Calculated properties

monoclinic AcK2Se4Y (P2/m, monoclinic) by r2SCAN -> average volume per atom 31.9 Å^3/atom
rhombohedral Al2Ga2P3Sb (R3m, rhombohedral) by LDA -> average volume per atom 21.8 Å^3/atom
MgCd4Hg3Te8 (P3m1) by PET-MAD-S 1.6+D3(BJ) (machine-learned potential) -> average volume per atom 34.5 Å^3/atom
triclinic AlHg2I4In (P1, triclinic), (001) in-plane biaxial strain of +1.5% by r2SCAN -> average volume per atom 41.4 Å^3/atom
L12 Pt3Sn by r2SCAN -> average volume per atom 16.3 Å^3/atom; vs measured: volume 16.00 Å³/atom (diffraction)
monoclinic Cu2In2SSeTe2 (C2, monoclinic) by r2SCAN -> average volume per atom 26.4 Å^3/atom
Sr5ZnO6 (C2/m) by rigid-ion Morse (force field) -> average volume per atom 15.8 Å^3/atom
rhombohedral BrCdNSr (R-3m, rhombohedral) by r2SCAN -> average volume per atom 21.1 Å^3/atom
trigonal Ca2O3Sr (P-3m1, trigonal), 6 GPa by SOGGA11 -> average volume per atom 14.7 Å^3/atom
orthorhombic C6PbSi5 (C222, orthorhombic) by GFN1-xTB (tight binding) -> average volume per atom 12.0 Å^3/atom
A15 GeNb3, uniaxial strain ε = +0.75% along [110] by r2SCAN+SOC -> average volume per atom 17.1 Å^3/atom; vs measured: unstrained GeNb3 (Pm-3n): volume 17.25 Å³/atom (diffraction)
orthorhombic Hg4S2Se3Zn (Imm2, orthorhombic) by PBEsol -> average volume per atom 25.9 Å^3/atom
monoclinic GePbSi2Sn4 (Cm, monoclinic), (001) in-plane biaxial strain of -1.5% by HSEsol -> average volume per atom 28.4 Å^3/atom
orthorhombic Al3As5B2 (Imm2, orthorhombic), (100) in-plane biaxial strain of +1.5% by HSE06 -> average volume per atom 19.3 Å^3/atom
tetragonal CoFeNi2 (P4/mmm, tetragonal), (001) in-plane biaxial strain of -1% by MEAM (force field) -> average volume per atom 11.2 Å^3/atom
cubic LaNi4Sc (F-43m, cubic) by PBEsol -> average volume per atom 14.5 Å^3/atom
monoclinic Pt2Si2Zn (C2/m, monoclinic) by r2SCAN -> average volume per atom 16.1 Å^3/atom
cubic Cs2FeO6Sr (Fm-3m, cubic) by r2SCAN (remark: not the ground state) -> average volume per atom 16.8 Å^3/atom
monoclinic AlLiO8S2 (C2/m, monoclinic) by SevenNet-0+D3(BJ) (machine-learned potential) -> average volume per atom 10.5 Å^3/atom
orthorhombic HgMg2Te4Zn (Pmm2, orthorhombic) by PBEsol -> average volume per atom 32.2 Å^3/atom
tetragonal Al2MoNb (P4/mmm, tetragonal) by LDA -> average volume per atom 15.3 Å^3/atom
tetragonal Al2GaInP4 (P-42m, tetragonal) by HSE06 -> average volume per atom 21.6 Å^3/atom
orthorhombic Ni2PdPtV2 (Pmm2, orthorhombic), (100) in-plane biaxial strain of -0.5% by PBEsol -> average volume per atom 12.5 Å^3/atom
tetragonal Al3Pt2Ru (P4/mmm, tetragonal) by LDA -> average volume per atom 13.6 Å^3/atom
cubic perovskite BaRuO3 (Pm-3m) by HSE06 (remark: doubtful) -> average volume per atom 12.7 Å^3/atom; vs measured: BaRuO3 (R-3m): volume 13.78 Å³/atom (diffraction)
monoclinic BiIn2S3SeY (Pm, monoclinic) by PBEsol -> average volume per atom 25.7 Å^3/atom
Cs2GeCl5I (I4mm), +1.5% biaxial strain in the (110) plane by r2SCAN -> average volume per atom 33.9 Å^3/atom
tetragonal C3NbSi2 (I-4m2, tetragonal) by PET-OMAD-S (machine-learned potential) -> average volume per atom 11.6 Å^3/atom
cubic CGaZr3 (Pm-3m, cubic) by HSE06 -> average volume per atom 18.0 Å^3/atom
orthorhombic GeSi4Sn3 (Pmm2, orthorhombic), (010) in-plane biaxial strain of -0.8% by GFN1-xTB (tight binding) -> average volume per atom 25.4 Å^3/atom
Ta3Nb5Pt2 (Amm2) by r2SCAN -> average volume per atom 17.4 Å^3/atom
Ti4ZrRh (P4/mmm) by r2SCAN -> average volume per atom 17.3 Å^3/atom